Nb2MoS2Se4 (P3m1); DFT (LDA); density of states N(E) averaged over approximately EF ± 0.2 eV 0.615 states/eV per atom
hexagonal Co₅Ca (P6/mmm, hexagonal); BEEF-vdW; E_f 0.09 eV/atom
Mg2HgZnSeTe3 (Amm2); PET-OMat-S (machine-learned potential); V/N 31.9 Å³ per atom
cubic WNiSr₂O₆; DFT (r2SCAN); V/N 12.3 Å³ per atom; vs expt.: WNiSr2O6 (I4/m): volume = 12.22 Å³/atom (diffraction)
orthorhombic BiYLa₂O₄Te₂ (Amm2, orthorhombic), uniaxial strain ∥ [010]: -2%; DFT-PBEsol; hole eff. mass (directional harmonic avg.) 0.577 m_e; strain energy Es 3.499 meV per atom; stress along the uniaxial loading direction (positive for tension) -2.702 GPa
monoclinic SnPd₂S₆ (C2/m, monoclinic), using the Pd₂GeS₆ cell parameters; HSE06+D3(BJ); optical absorption threshold at 10 per micron 1.869 eV; reflectance R at λ = 589 nm 49.08 %; index of refraction at 589 nm 5.255; extinction coefficient at 589 nm 1.468; index of refraction at 193 nm 1.615; extinction coefficient at 193 nm 1.435
tetragonal GaCa₂BaO₄F (I4/mcm, tetragonal); LMBJ; calculated band gap 6.25 eV
tetragonal ordered Zr₀.₅Ti₀.₅S₂ (I4̄, tetragonal); DFT-PBEsol; wavenumber of the lowest-lying optical phonon at the Brillouin zone centre (negative if imaginary) 73.75 cm⁻¹; ε∞ (isotropic average) 6.702; directionally averaged long-wavelength refractive index 2.589
PdNb2S6, sheet; DFT (r2SCAN); density of states N(E) averaged over approximately EF ± 0.2 eV 0.135 states/eV per atom
tetragonal PdSc₂Sb₃ (P4̄m2, tetragonal), +1.5% biaxial strain in (001), no Poisson relaxation; DFT (r2SCAN); average nearest-neighbor distance 2.949 Å; minimum first-shell distance around Sb 2.817 Å; longest center-to-vertex distance in the Sb coordination polyhedron 3.511 Å
orthorhombic Al₃TaTi₂ (Cmmm, orthorhombic), uniaxial strain ∥ [100]: -1.2%; DFT-PBEsol; reflectance R at λ = 589 nm 52.14 %; index of refraction at 589 nm 3.106; extinction coefficient at 589 nm 3.017; index of refraction at 193 nm 1.967; extinction coefficient at 193 nm 2.776
RuCu3Al5 (I-4m2), +1.2% uniaxial strain along [100]; DFT-PBEsol; density of states N(E) averaged over approximately EF ± 0.2 eV 0.473 states/eV per atom; strain energy Es 0.891 meV per atom; stress along the uniaxial loading direction (positive for tension) 1.521 GPa
W6Si3C2N (P2), +0.5% biaxial strain in the (001) plane; DFT (r2SCAN); V/N 13.1 Å³ per atom
rhombohedral CoSrF₆ (R3̄m, rhombohedral); PET-OMat-S (machine-learned potential); G_VRH 15.48 GPa; Hill Young's modulus EH 42.13 GPa; C11 58.88 GPa; C12 43.85 GPa; C13 34.09 GPa; C33 127.3 GPa
monoclinic NiPt₄Co₂Fe (P2/m, monoclinic); DFT-PBEsol; V/N 13.0 Å³ per atom
cubic ZrSi₅N₈ (F4̄3m, cubic), using the GeSi₅N₈ cell parameters; DFT-PBEsol; wavenumber of the lowest-lying optical phonon at the Brillouin zone centre (negative if imaginary) 233.1 cm⁻¹; ε∞ (isotropic average) 6.225; directionally averaged long-wavelength refractive index 2.495; signed birefringence (nε − nω) 0.000